[revTPSS] SnPbP2 (P2/m), 1 + 1 superlattice (remark: doubtful: it includes the strain energy of another functional's geometry): E_form = 0.09 eV/atom
[optB88-vdW] BiSSbTe2, two-dimensional structure, two layers, turned 180°, Te over Te (remark: doubtful): CBM depth below vacuum = 4.43 eV
[GGA-PBE] Mg4SSe2Te (#121): cell volume per atom = 27.5 Å³/atom
[LDA] Ge2SbScSe5, two-dimensional structure, two layers, turned 180°, Se over a deeper Se (remark: doubtful): WF = 4.02 eV
[rSCAN] ZrS2, sheet, two layers, turned 180°, S over S: valence band maximum below the vacuum level = 6.75 eV
[LDA] HfZrTi2N4 (P2/m), 2 + 2 superlattice: DOS within ~0.4 eV of E_F = 0.370 states/eV per atom
[r²SCAN] HfZrCr2C2N2 (P3m1), 1 + 1 superlattice (remark: not the ground state; doubtful: it includes the strain energy of another functional's geometry): E_form = -0.53 eV/atom
[PET-OMat-S (machine-learned potential)] In2NaSr (#225): cell volume per atom = 30.3 Å³/atom
[GFN1-xTB (tight binding)] AsGa3In3P5 (#8), 1 + 1 superlattice: G_VRH = 29.25 GPa, aggregate Young's modulus Y (VRH) = 76.91 GPa, max. Γ phonon freq. (computed cell) = 366.4 cm⁻¹, VRH Poisson's ratio = 0.315, Vickers hardness H_V from an empirical formula = 4.416 GPa, polycrystalline longitudinal sound velocity = 4.917 km/s
[r²SCAN] MgCdZn2S3Te (Pmm2), 1 + 1 superlattice (remark: doubtful: it includes the strain energy of another functional's geometry): E_form = -0.96 eV/atom
[GGA-PBE] CHfN2Nb2 (#139): a-axis lattice constant = 3.182 Å, unit-cell edge length c = 13.40 Å, volumetric mass density = 9.896 g/cm^3, mean nearest-neighbor separation = 2.221 Å, mean Nb–neighbor distance (6 nearest neighbors) = 2.243 Å
[GGA-PBEsol] LaThAg4 (P6/mmm), 2 + 2 superlattice: E_form = -0.22 eV/atom
[GGA-PBE] Hg2NaSr (#225): DOS within ~0.4 eV of E_F = 0.751 states/eV per atom
[GGA-PBEsol] FMnN (#65): E_form = -0.86 eV/atom
[GGA-PBEsol] NW (#194): cell volume per atom = 10.0 Å³/atom; vs measured: NW (P-6m2): volume = 10.23 Å³/atom (diffraction)
[GGA-PBEsol] SSe5Zn6 (#8): cell volume per atom = 21.9 Å³/atom